Simulation summary

Task: estimate the HSE06 result for tetragonal Na2CaBiH (P4/mmm).
Answer: ΔH_f -0.57 eV/atom

Task: estimate the PBE result for hexagonal Ta4B7 (P-6m2).
Answer: ΔH_f -0.71 eV/atom

Q: What does r2SCAN give for perovskite lanthanum vanadite (Pnma)?
A: The ΔH_f is -3.29 eV/atom.

Q: What does HSE06 give for orthorhombic aluminum oxyfluoride (AlOF) (Pnma)?
A: The ΔH_f is -3.15 eV/atom.

Q: What does HSE06 give for antifluorite sodium oxide?
A: The ΔH_f is -1.20 eV/atom.
Measurements on Na2O (Fm-3m) find a formation enthalpy of -99.4 kcal/mol (anti-fluorite, 298 K).

Q: What does HSE06+D3 give for In2SbAs (P-4m2)?
A: The ΔH_f is -0.18 eV/atom.

Q: What does r2SCAN+rVV10 give for BaNd2NiO5 (Immm)?
A: The ΔH_f is -2.99 eV/atom.

Q: What does HSE06 give for tetragonal CuAuS (I4/mmm) (NM calculation)?
A: The ΔH_f is -0.14 eV/atom.

Q: What does r2SCAN give for monoclinic NaAgMoO4 (C2/c)?
A: The ΔH_f is -1.75 eV/atom.

Q: What does HSEsol give for K2BaSiS4 (I-42m)?
A: The ΔH_f is -1.47 eV/atom.

Task: estimate the r2SCAN result for FeGa3S6 (P1).
Answer: ΔH_f -0.70 eV/atom

Q: What does HSE06 give for monoclinic Y2Mg7S10 (C2/m)?
A: The ΔH_f is -1.76 eV/atom.

Q: What does r2SCAN give for monoclinic Ca2PtRhO6 (C2/m)?
A: The ΔH_f is -1.86 eV/atom.

Q: What does r2SCAN give for orthorhombic Cs2BeS2 (Ibam)?
A: The ΔH_f is -1.30 eV/atom.

Q: What does vdW-DF3-opt2 give for orthorhombic NaCu2AlP2 (Ibam)?
A: The ΔH_f is -0.24 eV/atom.

Task: estimate the r2SCAN result for cubic Ba2GaTaO6 (Fm-3m).
Answer: ΔH_f -3.01 eV/atom

Q: What does r2SCAN give for Fe2RuRh (Fm-3m)?
A: The ΔH_f is -0.09 eV/atom.

Q: What does r2SCAN+rVV10 give for orthorhombic RaCu2SnTe4 (I222)?
A: The ΔH_f is -0.54 eV/atom.

Task: estimate the r2SCAN result for monoclinic Pb2HgWO6 (C2).
Answer: ΔH_f -1.56 eV/atom

Task: estimate the r2SCAN+rVV10 result for alpha-NaAlO2 (R-3m).
Answer: ΔH_f -2.84 eV/atom
Experimentally, NaAlO2 (Pna21) has a formation enthalpy of -1130 kJ/mol (298 K, thermochemical tables).

Task: estimate the HSEsol result for Rb2Li3AlSe4 (C222).
Answer: ΔH_f -1.39 eV/atom

Task: estimate the r2SCAN result for monoclinic Li5Fe3S6 (Cm).
Answer: ΔH_f -1.06 eV/atom

Task: estimate the r2SCAN+rVV10 result for AcSnN (C2/m).
Answer: ΔH_f -0.81 eV/atom

Task: estimate the r2SCAN+rVV10 result for cubic Ba3InO (Pm-3m).
Answer: ΔH_f -1.44 eV/atom

Q: What does r2SCAN give for orthorhombic Li2AgNbO4 (Cmcm)?
A: The ΔH_f is -2.15 eV/atom.

Q: What does optB86b-vdW give for cubic IrTeBr (P213)?
A: The ΔH_f is 0.10 eV/atom.

Task: estimate the r2SCAN+U+rVV10 result for monoclinic Mn2O(SeO3)2 (C2).
Answer: ΔH_f -1.27 eV/atom

Task: estimate the r2SCAN+rVV10 result for rhombohedral NiTiN2 (R-3m).
Answer: ΔH_f -0.95 eV/atom

Task: estimate the r2SCAN result for Nb4WSi3 (I4/mcm).
Answer: ΔH_f -0.63 eV/atom

Q: What does r2SCAN give for Rb2CrSiTe4 (I222)?
A: The ΔH_f is -0.65 eV/atom.

Task: estimate the PBEsol result for A15 V3Co.
Answer: ΔH_f -0.23 eV/atom

Q: What does r2SCAN give for YZnGe (P63/mmc)?
A: The ΔH_f is -0.74 eV/atom.